DFT results

| formula | space group | case | theory | result | experimental value |
|---|---|---|---|---|---|
| BeGeAs$_2$ | Pna2$_1$ | - | r2SCAN+rVV10 | average volume per atom 20 A^3/atom | - |
| Na$_3$Ca$_2$TaO$_6$ | Fddd | (010) surface | r²SCAN | surface energy 0.8 J/m2 | - |
| K$_4$In$_4$Ta$_5$W$_3$O$_{24}$ | R3m | - | r²SCAN | average volume per atom 15 A^3/atom | - |
| Sb2O3 | Fd-3m | - | r²SCAN | calculated bandgap energy 3.7 eV | band gap 4.2 eV (senarmontite) |
| PaCo$_4$Te | R3m | - | r²SCAN | crystallographic density D$_x$ 10.69 g/cm^3; decomposition energy ΔE$_d$ (compound minus competing phases) 308 meV/atom; atomization energy per atom 4.61 eV atom⁻¹; total DOS at the Fermi energy 0.41 per eV per atom | - |
| FeSi-type osmium monosilicide | - | - | HSE06 | calculated E$_g$^dir 1.19 eV | band gap 0.34 eV (cubic) |
| Mo$_4$GaC$_3$ | P6$_3$/mmc | - | r²SCAN | average volume per atom 12 A^3/atom | - |
| Ti4V2NiPd | Pmmm | neutral Ti vacancy, Ti-rich | r²SCAN | ΔE$_f$ 1.7 eV | - |
| Cu2MgSiTe4 | I-4 | - | r²SCAN | r2SCAN electronic dielectric constant 9.70 | - |
| NaGaSi$_2$O$_6$ | I4$_1$/a | - | r²SCAN | average volume per atom 14 A^3/atom | NaGaSi2O6 (C2/c): volume 10.44 Å³/atom (296 K, diffraction) |
| D022 hafnium trialuminide | I4/mmm | - | r²SCAN | ΔE$_f$ -0.4 eV atom⁻¹ | - |
| chalcopyrite BeSiAs2 | I-42d | interstitial H | the study of a defect (r2SCAN, against HSE06's band edges) | defect formation energy at mid-gap under the most favorable growth conditions 2.18 eV | - |
| Nb$_2$Sb$_3$S$_4$ | Pm | - | r2SCAN+D4 | average volume per atom 23 A^3/atom | - |
| GaBAs$_2$ | Pna2$_1$ | - | r²SCAN | crystallographic density D$_x$ 5.40 g/cm^3; decomposition energy ΔE$_d$ (compound minus competing phases) 115 meV/atom; atomization energy per atom 3.87 eV atom⁻¹ | - |
| YZrGa$_4$ | I$\bar{4}$m2 | (001) surface | r²SCAN | surface energy 0.7 J/m2 | - |
| SrMnGe | P4/nmm | - | r2SCAN+rVV10 | maximum on-site magnetic moment 3.95 μ_B; saturation magnetisation μ_0M_s 0.60 T; magnitude of the spin polarization at the Fermi level 36 %; ferromagnetic stabilization energy relative to the lowest competing magnetic order 10.7 meV per magnetic atom | ordered moment 3.29 μB (powder, for Mn, neutron diffraction) |